LDA run on Sn3Si in Imm2 finished: atomic volume = 30.2 A^3/atom
LDA run on Hg4SSe2Te in P4mm finished: atomic volume = 22.8 A^3/atom
r²SCAN+rVV10+SOC run on Ta3PbC in Cmcm finished: atomic volume = 16.7 A^3/atom
PBEsol run on bcc Fe in Im-3m finished: atomic volume = 10.8 A^3/atom; vs measured: volume 11.64 Å³/atom (10 K, diffraction)
r²SCAN+D4 run on RbBeSb in P63/mmc finished: atomic volume = 29.7 A^3/atom
HSE06 run on BaCu2SnS4 in I222, under 2 GPa pressure finished: atomic volume = 23.0 A^3/atom
PBEsol run on AgAlGeO4 in I-4, +1.2% biaxial strain in the (001) plane finished: atomic volume = 14.3 A^3/atom
PBEsol run on Fe4Sb4Se3S in P1, under 10 GPa pressure finished: atomic volume = 16.0 A^3/atom